Calculated properties

## Co$_3$GaAl$_2$ (P4/mmm, No. 123), (110) surface plane, 4.0 Å film
TASK results
remark: doubtful
electron work function: 4.32 eV

## Mg3Y3Pd2Au, (10-10) film, about 13 Å thick (on the ordered crystal's own axes)
r2SCAN results
electron work function: 3.25 eV

## Ag$_2$CdP$_2$S$_6$ (C2/c, No. 15)
HSE03 results
theoretical E$_g$: 2.76 eV
measured: band gap = 2.49 eV (298 K, diffuse reflectance)

## CsMg$_2$Zn$_2$As$_3$ (P-4m2, No. 115), barium-on-cesium substitution, 1 in 4
SOGGA11 results
substitution energy: -0.75 eV